First-principles data

Within HSE12+SOC, tetragonal RbLi₂VO₄ in I-42m is found to have a calculated smallest direct gap of 5.951 eV. monoclinic InSbS₃ in C2/m (+0.5% equibiaxial strain in (100)) was studied in r2SCAN+D3(BJ), where its calculated smallest direct gap equals 1.501 eV. rhombohedral Ag₃TiF₇ in R3m (uniaxial strain ∥ [11-20]: -2%) was studied in HSE12s, where its calculated smallest direct gap equals 3.882 eV. GaAl2P3 in Imm2 was studied in PBEsol, where its calculated smallest direct gap equals 1.780 eV. Within DD-r2SCANH, tetragonal AgInSnS₄ in I-4 is found to have a calculated smallest direct gap of 2.631 eV. orthorhombic Cd₃BeSeTe₃ in Pmm2 was studied in ωB97X, where its calculated smallest direct gap equals 5.820 eV. tetragonal B₂CSe in I-42d was studied in HSE06, where its calculated smallest direct gap equals 1.587 eV and its hole mass (harmonic mean over directions) equals 0.331 m_e. monoclinic CaNa₂SiSTe₃ in Cm (with the lattice vectors of CaAg₂SiSTe₃) was studied in evGW@r2SCAN, where its calculated smallest direct gap equals 3.822 eV. trigonal CsNaSeF₆ in P312 (-2% equibiaxial strain in (0001)) was studied in PBEsol, where its calculated smallest direct gap equals 4.601 eV. Within GW (G₀W₀@HSE06), cubic ZrAuIn in F-43m (with the lattice vectors of TiAuIn) is found to have a calculated smallest direct gap of 1.030 eV. tetragonal Ga₄AlN₅ in I-4 was studied in mTASK, where its calculated smallest direct gap equals 3.254 eV. As measured, Al0.2Ga0.8N (alloy, wurtzite, P63mc) has a band gap of 3.88 eV (film, 295 K, optical transmission). cubic TiAuIn in F-43m (+3% equibiaxial strain in (001)) was studied in HSE06, where its calculated smallest direct gap equals 0.851 eV. rhombohedral Zn₂ScAl₃O₈ in R-3m (with the lattice vectors of Zn₂ScGa₃O₈) was studied in HSE06, where its calculated smallest direct gap equals 5.008 eV. Within r2SCANh+SOC, monoclinic Zn₂Y₂Cu₂As₃P in Cm ((001) in-plane biaxial strain of +2%, no out-of-plane cell relaxation) is found to have a calculated smallest direct gap of 0.695 eV, an energy relative to the unstrained cell of 9.302 meV/atom and a mean in-plane stress, positive in tension of 3.751 GPa. trigonal RbGaPH in P3m1 was studied in DD-RSH-CAM, where its calculated smallest direct gap equals 2.828 eV. rhombohedral La₂PbSnO₆ in R-3 was studied in M06-SX, where its calculated smallest direct gap equals 4.232 eV. Na2Li2HfO4 in C2/m was studied in PBEsol, where its calculated smallest direct gap equals 3.289 eV. Within PBEsol, Ca2ZrSnN4 in P2/m (at 4 GPa) is found to have a calculated smallest direct gap of 1.084 eV. pyroxene-type BiGaO₃ (uniaxial strain ∥ [001]: -1.2%) was studied in TASK, where its calculated smallest direct gap equals 3.460 eV. orthorhombic InGaB₂N₄ in Amm2 (under uniaxial strain of +3.6% in the [010] direction, other dimensions fixed) was studied in DD-RSH-CAM, where its calculated smallest direct gap equals 3.277 eV. monoclinic Hf₃ZrSe₈ in P2/m was studied in r²SCAN, where its calculated smallest direct gap equals 0.341 eV. Ba5Te3SSe in Cm (+3.6% shear strain between [001] and [010]) was studied in PBEsol, where its calculated smallest direct gap equals 1.745 eV. Within PBE0, orthorhombic In₄GaAsSb₄ in Imm2 (under 3 GPa) is found to have a calculated smallest direct gap of 1.047 eV. LaS2 in P21/c (on the lattice of LaSe2) was studied in r2SCANh, where its calculated smallest direct gap equals 2.328 eV. MgCd3O4 in Cmmm was studied in r²SCAN, where its calculated smallest direct gap equals 0.450 eV. isokite (CaMgPO₄F) (shear strain of +2.25% between the [100] and [010] directions) was studied in SCAN+rVV10, where its calculated smallest direct gap equals 6.460 eV. cubic lithium hexafluorophosphate in Fm-3m was studied in vdW-DF3-opt1, where its calculated smallest direct gap equals 7.468 eV. Within PBEsol, cubic ZrAuAl in F-43m (-1% equibiaxial strain in (001)) is found to have a calculated smallest direct gap of 0.370 eV. HgAsP in R3m was studied in r2SCAN-L, where its calculated smallest direct gap equals 1.555 eV. Within MS-B86bl, Cd3ZnSe4 in I-42m is found to have a calculated smallest direct gap of 0.961 eV. Ca2H2BrI in P4mm was studied in HSE06, where its calculated smallest direct gap equals 4.988 eV, its hole mass (harmonic mean over directions) equals 0.778 m_e, its shear modulus (Hill average) equals 9.12 GPa, its Young's modulus (Hill average) equals 21.67 GPa, its elastic constant C11 equals 71.39 GPa and its elastic constant C12 equals 6.27 GPa. Within TPSSh, tetragonal Ca₄HgO₅ in I4/m is found to have a calculated smallest direct gap of 2.636 eV.